Computed values

| Compound | Symmetry | observed | Functional | Volume per atom [Å³ per atom] |
|---|---|---|---|---|
| Ti2Pd3Pt3 | P63/mmc | - | r2SCAN | 15 |
| DyPt2Ga3 | P6/mmm | - | r2SCAN | 17 |
| PrPdCd4 | P-6m2, No. 187 | - | r2SCAN | 22 |
| NbRu2Zn | Fm-3m, No. 225 | - | PBEsol | 14 |
| hafnium silicon telluride (HfSiTe) | P4/nmm, No. 129 | volume 21.84 Å³/atom (diffraction) | PBEsol | 21 |
| OsSn2 | I4/mcm, No. 140 | - | r2SCAN | 20 |
| NaCu2TaS4 | P-42m, No. 111 | - | r2SCAN+rVV10 | 24 |
| cubic perovskite CsMgH3 | - | - | r2SCAN | 15 |
| Cs2CdGeTe4 | I-42m, No. 121 | - | r2SCAN+rVV10 | 38 |
| Li3Al2Nb3O12 | R3, No. 146 | - | LDA | 10 |
| lithium hexafluorosilicate (Li2SiF6) | P-3m1, No. 164 | - | r2SCAN | 14 |
| BiCr3S6 | C2/m | - | r2SCAN | 21 |